Computed values

Cu3Ta2 (P4/nmm, no. 129); PET-OMat-S (machine-learned potential); volume per atom 14 A^3/atom
Cu5Ti (F-43m, no. 216); DFT-HSE06; volume per atom 13 A^3/atom
Cu3LuP2 (P-3m1, no. 164); r2SCAN+rVV10+SOC; volume per atom 14 A^3/atom
Sn4SSe3 (C2/m, no. 12), -2.4% uniaxial strain along [001]; MS0; volume per atom 26 A^3/atom
MnS2 (P63mc); DFT (LDA); volume per atom 15 A^3/atom [experimental value: MnS2 (Pa-3): volume = 18.76 Å³/atom (diffraction)]
HgCd3S2Te2 (R3m, no. 160); r2SCAN+rVV10; volume per atom 30 A^3/atom
TiZnIn2 (P4/mmm); DFT-r2SCAN; volume per atom 19 A^3/atom
As2O3 (R3m, no. 160), -2% uniaxial strain along [1-100]; r2SCAN+D3(BJ); volume per atom 18 A^3/atom [experimental value: unstrained As2O3 (P21/c): volume = 15.30 Å³/atom (diffraction)]
C6H10Cl4N4Pd (P-1, no. 2); rVV10; volume per atom 12 A^3/atom
ZrTe2 (R-3m, no. 166); DFT (LDA); volume per atom 29 A^3/atom
ScIrCoGe (F-43m), at 5 GPa; DFT-r2SCAN; volume per atom 14 A^3/atom
Sn4SSe2Te (P4/mmm, no. 123); SG4; volume per atom 27 A^3/atom
Mg2KAlTe4 (I-42m); optPBE-vdW; volume per atom 35 A^3/atom
Ga3PAsSb (P3m1, no. 156), P3m1 order with 33% unlike pairs; DFT-r2SCAN; volume per atom 24 A^3/atom
B7NP6 (I-4m2, no. 119), -1.5% biaxial strain in the (001) plane; GFN1-xTB (tight binding); volume per atom 11 A^3/atom
ZrBaAs2 (P63/mmc, no. 194); DFT-PBEsol; volume per atom 26 A^3/atom